Calculated properties

[r²SCAN+SOC] WBC in P2/m, 1 + 1 superlattice: mean atomic volume = 9.0 Å^3/atom
[HSE06] Al1 Ni2 Sn2 in P-3m1, No. 164: electronic DOS in a window of about ±0.4 eV centered on the Fermi energy = 0.320 states/eV per atom
[LAK] MgHfZr in P2/m, 1 + 1 superlattice: electronic DOS in a window of about ±0.4 eV centered on the Fermi energy = 0.561 states/eV per atom
[LDA] Co1 Os3 Sc2 in R-3m, No. 166: electronic DOS in a window of about ±0.4 eV centered on the Fermi energy = 1.020 states/eV per atom, highest spin magnetic moment among all atomic sites = 0.023 μ_B
[r²SCAN+D3(BJ)] Hf1 S8 Sn2 Zr1 in P21/m, No. 11, 2 + 2 superlattice: E_form = -1.17 eV per atom
[rVV10] 1T-TaS2: mean atomic volume = 19.9 Å^3/atom; vs observed: TaS2 (Fmm2): volume = 35.06 Å³/atom (diffraction)
[LDA] Pb1 Ti2 in Cmcm, No. 63 (remark: doubtful: it includes the strain energy of another functional's geometry): E_form = -0.10 eV per atom
[HSE06] TaMoCoRh in Pmmm: calculated band gap = 0.00 eV
[PET-OMAD-S (machine-learned potential)] Ag1 Au1 Ti6 in F4132, No. 210, 2 + 2 superlattice: K0 = 126 GPa
[PBEsol] Sc1 Se1 in P63/mmc, No. 194: calculated band gap = 0.00 eV
[BLYP] Bi2 O3 in P-3m1, No. 164: K0 = 110 GPa; vs observed: Bi2 O3 (alpha, monoclinic, P21/c): bulk modulus = 85.4 GPa (powder, 300 K, high-pressure synchrotron XRD)
[r²SCAN] Au1 La1 O2 in P63/mmc, No. 194 (remark: doubtful): hole effective mass (harmonic mean over directions) = 1.417 m0